Computed values

compound & symmetry & system & experiment & method & remark & result \\
\hline
CsCuAs & C2/m, no. 12 & - & - & HSE12s & - & average DOS within approximately ±0.2 eV of the Fermi level 0.308 states/eV per atom \\
TeSe2 & Pa-3 & - & - & EV93 & - & average DOS within approximately ±0.4 eV of the Fermi level 0.342 states/eV per atom \\
Pb3Cl2Br4 & P-3m1 & - & - & rev-vdW-DF2 & doubtful: it relaxed to a cell whose proportions differ from the given one's by over 8% & median of the optical transition energies 5.264 eV; hole conductivity effective mass (directional harmonic mean) 2.143 m_e \\
FeZn6 & Fm-3m, no. 225 & biaxially strained by +3% in the (111) plane & - & EV93 & - & average DOS within approximately ±0.2 eV of the Fermi level 0.251 states/eV per atom; electron spin polarization in an energy window around EF 44.93 %; largest local magnetic moment (spin contribution) 1.725 μB \\
VWRh10 & Imm2, no. 44 & - & - & SevenNet-0 (machine-learned potential) & - & minimum optical phonon frequency ω_min at the Γ point (imaginary modes negative) 85.36 1/cm \\
PtCo3 & Pm-3m, no. 221 & biaxially strained by -1.6% in the (110) plane & - & PET-OMat-S (machine-learned potential) & - & ΔE vs. the undeformed cell 10.26 meV per atom; mean biaxial stress (tension positive) -9.800 GPa \\
K2PdH6 & Fm-3m, no. 225 & - & - & DFT-LDA & - & average volume per atom 14 Å³ per atom \\
TiRh2Al5 & Cm & - & - & r2SCAN meta-GGA & - & average DOS within approximately ±0.2 eV of the Fermi level 0.477 states/eV per atom \\
Sr2AgBi & P4/mmm, no. 123 & P4/mmm configuration, 67% heteroatomic pairs & - & DFT (PBEsol) & - & average volume per atom 31 Å³ per atom \\
Y8Au & P-62m, no. 189 & - & - & HSE06 hybrid DFT & doubtful: it includes the strain energy of another functional's geometry & formation enthalpy -0.2 eV per atom \\
AuSi4Sb2 & C2/m, no. 12 & - & - & DFT (PBEsol) & - & average volume per atom 21 Å³ per atom \\
C7H5NO5 & P-1, no. 2 & biaxially strained by +1.6% in the (100) plane & - & mBEEF & - & theoretical energy gap 2.8 eV \\
stannite Ag2ZnSiSe4 & - & - & - & r2SCAN meta-GGA & - & average volume per atom 24 Å³ per atom \\
HfFeRhIn & P-42m, no. 111 & - & - & r2SCAN meta-GGA & - & volumetric mass density 11.95 g/cc; mean nearest-neighbour (NN) spacing 2.718 Å; a-axis lattice constant 6.311 Å; c 6.311 Å \\
SnPt2S2Se4 & P3m1, no. 156 & - & - & rev-vdW-DF2 & - & average DOS within approximately ±0.2 eV of the Fermi level 0.147 states/eV per atom \\
Ni5Ag3 & Pmm2, no. 25 & - & - & PBEsol+DMFT & - & theoretical energy gap 0.0 eV \\
Rb4WO5 & I4, no. 79 & - & - & AM05 & - & CBM effective mass 0.58 m_e \\
Ga3AsTe3 & R3m & - & - & DFT (PBEsol) & - & a-axis lattice constant 10.03 Å; c 6.304 Å; volumetric mass density 6.053 g/cc; mean nearest-neighbour (NN) spacing 2.839 Å; shortest Ga–X distance (X in the first shell) 3.042 Å; longest Ga bond length in the first coordination shell 3.316 Å \\
C2H8N2 & P2_1/c, no. 14 & at 2 GPa & C2H8N2 (P21/c) at ambient pressure: volume = 7.19 Å³/atom (296 K, diffraction) & HSE06+D3 & - & average volume per atom 6 Å³ per atom \\
PbCdSTe & R3m, no. 160 & - & - & SCAN & - & average volume per atom 34 Å³ per atom \\
CuAu-ordered InAlAs2 & P-4m2 & at 2 GPa & - & DFT (PBEsol) & - & average volume per atom 25 Å³ per atom \\
InAl3P2Sb2 & Cmm2, no. 35 & - & - & DFT (PBEsol) & - & formation enthalpy -0.2 eV per atom \\
AlTiTaO6 & P42nm & - & - & r2SCAN meta-GGA & - & volumetric mass density 6.279 g/cc; mean nearest-neighbour (NN) spacing 1.924 Å; a-axis lattice constant 4.578 Å; c 8.880 Å; average nearest-neighbor distance at the 6-coordinate Ti site 1.966 Å \\
In5Al2Sb7 & I-4m2, no. 119 & - & - & DFT-LDA & doubtful: it includes the strain energy of another functional's geometry & formation enthalpy -0.1 eV per atom \\
IrCo2Ni & I4/mmm, no. 139 & - & - & PET-OMat-S (machine-learned potential) & - & minimum optical phonon frequency ω_min at the Γ point (imaginary modes negative) 160.4 1/cm \\
Ba2HfZrF12 & C222, no. 21 & biaxially strained by +0.5% in the (100) plane & - & r2SCAN meta-GGA & - & average volume per atom 15 Å³ per atom \\
Sc2Hf6AsP3 & Amm2, no. 38 & - & - & TM & doubtful: it includes the strain energy of another functional's geometry & formation enthalpy -0.9 eV per atom \\
V6SnGe & Pm-3, no. 200 & - & - & DFT (PBEsol) & - & Hill-averaged Poisson ratio 0.382; longitudinal sound speed in the polycrystalline material 5.805 km/s; transverse sound velocity vt of the polycrystalline aggregate 2.538 km/s; Debye temperature ΘD from the average sound velocity 355.1 K \\
MoRuCoSi3 & Pmm2, no. 25 & - & - & WC & - & theoretical energy gap 0.0 eV \\
CrNi5Cu2 & I4/mmm & - & - & r2SCAN meta-GGA & - & formation enthalpy 0.0 eV per atom \\
Pd4In3Sn2Sb & P3m1, no. 156 & - & - & PBEsol+DMFT & - & largest persistent d-electron local moment in the paramagnet 0.016 μB; largest instantaneous d-shell moment m_inst 0.709 μB; quasiparticle mass renormalization 1.006 \\
TaN & P-62m & +2.4% shear strain between [1-100] and [11-20] & unstrained TaN (ε, hexagonal, P-62m): band gap = 0 eV (a metal, no gap) & r2SCAN meta-GGA & - & theoretical energy gap 0.0 eV \\